When BiSb [P2/c] (under biaxial strain of +1% in the (001) plane, other dimensions fixed) is calculated with PBEsol, the E(ε) − E(0) is 2.336 meV atom⁻¹ and the mean biaxial stress (tension positive) is 1.127 GPa.
We ran PBE+U on Gd<sub>2</sub>IrSi<sub>3</sub> [P6/mmm] and found that its V/N is 20 Å³ per atom.
When TiSiC<sub>2</sub> [P3m1] (under uniaxial strain of -1.6% in the [1-100] direction) is calculated with r²SCAN (remark: doubtful: it includes the strain energy of another functional's geometry), the E(ε) − E(0) is 1.803 meV atom⁻¹.
We ran PET-OMAD-S (machine-learned potential) on orthorhombic tridymite (SiO<sub>2</sub>) [C222<sub>1</sub>] (+2% isotropic strain within the (001) plane) and found that its frequency of the lowest Γ-point optical mode (negative values denote imaginary frequencies) is 40.46 cm⁻¹.
We ran LDA on ZrNbSiGe [Pmm2] and found that its V/N is 17 Å³ per atom.
We ran PBE on SnSi3C2Ge2 [Cm] (-1% biaxial strain in the (010) plane) and found that its density of states within about 0.2 eV of the Fermi energy is 0.265 states/eV per atom, its E(ε) − E(0) is 1.992 meV atom⁻¹ and its mean biaxial stress (tension positive) is -1.833 GPa.
When a sheet of Hf2S3Se is calculated with HSE06@PBE, the calculated band gap is 1.9 eV.
We ran PBE+U on Rb2VGe3O9 [P63/m] and found that its V/N is 15 Å³ per atom.
We ran PBEsol on ThGa<sub>2</sub> [P6/mmm] (-0.75% isotropic strain within the (0001) plane) and found that its ε<sub>zz</sub> (z normal to the (0001) plane) is 0.763 %.
When ordered ZnS<sub>0.5</sub>Se<sub>0.5</sub> [P3m1] (under biaxial strain of +2% in the (0001) plane, other dimensions fixed) is calculated with PBE, the mean NN distance is 2.416 Å, the shortest Zn–neighbor distance in the first coordination shell is 2.377 Å and the d<sub>max</sub> from Zn to its first coordination shell is 2.505 Å.
We ran PBEsol on ordered Ge<sub>0.5</sub>Si<sub>0.5</sub>C [R3m] (+0.5% isotropic strain within the (11-20) plane) and found that its E(ε) − E(0) is 0.836 meV atom⁻¹ and its mean biaxial stress (tension positive) is 2.509 GPa.
When brannerite-type ZnV2O6 [C2/m] is calculated with B3LYP, the calculated minimum direct energy gap is 3.993 eV. Experimentally, it has a smallest direct gap of 2.6 eV (powder, diffuse reflectance).
When Zn2InAl3O8 [Cm] (+2% uniaxial strain along [100], other dimensions held) is calculated with MACE-MPA-0 (machine-learned potential), the E(ε) − E(0) is 4.026 meV atom⁻¹ and the uniaxial normal stress (compression negative) is 5.847 GPa.
We ran PBEsol+D3 on PrBiSe2Cl2 [P4mm] and found that its maximum local spin moment is 2.231 Bohr magnetons.
When ScInGa2S6 [R3] is calculated with WC, the formation energy is -1.0 eV per atom.
When Nb<sub>2</sub>WRuO<sub>8</sub> [Cmm2] is calculated with PBE, the d<sub>max</sub> from Ru to its first coordination shell is 2.080 Å.